First-principles data

HfZr2TiO8 (Cmmm) was studied in PBE (remark: doubtful), where its static dielectric constant equals 121.
Within LDA, hexagonal WSnSe4 (P-6m2) is found to have a volume of 22 Å³ per atom.
tetragonal PbMg2SbBr3 (P4/mmm) was studied in LDA, where its volume equals 28 Å³ per atom.
Within MACE-MPA-0 (machine-learned potential), L10 NiFe (P4/mmm) (+1% uniaxial strain along [100]) is found to have an energy relative to the unstrained cell of 0.871 meV/atom and a uniaxial stress, positive in tension of 2.414 GPa.
hexagonal Sn3Sc5 (P6_3/mcm) was studied in MACE-MPA-0 (machine-learned potential), where its volume equals 24 Å³ per atom. Measurements on it find a volume of 22.85 Å³/atom (diffraction).
Within revPBE, monoclinic ordered In0.125Ga0.75Al0.125N (Pm) is found to have a calculated smallest direct gap of 1.589 eV.
FeSn2 (I4/mcm) (spins alternating (110) planes) was studied in WC (remark: doubtful: it includes the strain energy of another functional's geometry), where its energy relative to the ferromagnetic start equals -30.87 meV per Fe atom.
Within LAK, La4Y2O9 (C2/m) (+2% biaxial strain in the (001) plane) is found to have a calculated band gap of 4.4 eV.
tetragonal CrN (I4/mmm) was studied in HSE03, where its largest spin moment on one atom equals 2.672 μB. As measured, CrN (orthorhombic, Pnma) has an ordered moment of 2.4 μB (for Cr).
ScCu2AlO4 (P-3m1) was studied in PBE0, where its calculated band gap equals 4.1 eV.
orthorhombic LiPTeO6 (Imma) was studied in MACE-MPA-0 (machine-learned potential), where its bulk modulus equals 134 GPa.
Within LDA, orthorhombic ordered PbZr0.5Ti0.5O3 (Pmm2) (+1% axial strain in the [001] direction) (remark: doubtful) is found to have a hole mass (harmonic mean over directions) of 0.537 m_e.
Within PBE, Pb3ZrTi2O9 (P4mm) (+1.5% biaxial strain in the (001) plane) is found to have a hole mass (harmonic mean over directions) of 0.579 m_e, an energy relative to the unstrained cell of 1.954 meV/atom and a mean in-plane stress, positive in tension of 1.129 GPa.
A sheet of HfSnSe4 (+2% uniaxial strain along a shortest lattice vector) was studied in PBE, where its density of states within about 0.2 eV of the Fermi level equals 0.202 states/eV per atom and its uniaxial stress, positive in tension equals 0.808 N/m.
trigonal AgK2F3 (P-3m1) was studied in PBEsol (remark: doubtful), where its hole mass (harmonic mean over directions) equals 8.486 m_e.
Within PBE, tetragonal BiLaNaI (P4/mmm) is found to have a density of 5.702 g/cm³, a mean distance to the nearest neighbour of 3.291 Å, a lattice constant a of 4.654 Å, a lattice constant c of 6.692 Å and a mean distance from the Bi site to its 6 nearest neighbours of 3.309 Å.
A nanosheet of BiSbTe3 (+3% in-plane biaxial strain) was studied in HSE06, where its calculated band gap equals 0.9 eV.
trigonal ordered Mg0.25Cd0.25Zn0.5O (P3m1) (P3m1 ordering, 30% unlike pairs) was studied in PBEsol, where its formation energy equals -1.6 eV per atom.
AuCu3-type ScIn3 (Pm-3m) was studied in SevenNet-0 (machine-learned potential), where its longitudinal speed of sound in a polycrystal equals 3.199 km/s, its transverse speed of sound in a polycrystal equals 1.033 km/s and its elastic Debye temperature equals 122.4 K.
Within GW (G₀W₀@PBE), wurtzite GaN (P63mc) (+1.5% biaxial strain in the (0001) plane) is found to have a calculated band gap of 2.7 eV. When unstrained GaN (hexagonal, P63mc) is measured, the band gap is 3.45 eV.
Within r2SCAN, L12 Al3Sc (biaxially strained by +1.5% in the (001) plane) (remark: without LO-TO splitting) is found to have a highest zone-center phonon of 340 cm⁻¹.
trigonal VTiS2Se2 (P3m1) was studied in PBE+D3(BJ), where its density equals 4.742 g/cm³, its mean distance to the nearest neighbour equals 2.439 Å, its lattice constant a equals 3.295 Å, its lattice constant c equals 23.90 Å and its mean distance from the Ti site to its 6 nearest neighbours equals 2.497 Å.
Within GFN1-xTB (tight binding), GaAl3P3As (R3m) (+1% uniaxial strain along [0001]) is found to have an energy relative to the unstrained cell of 0.787 meV/atom and a uniaxial stress, positive in tension of 1.144 GPa.
cubic NaI (Fm-3m) was studied in WC, where its electron effective mass equals 0.26 electron masses.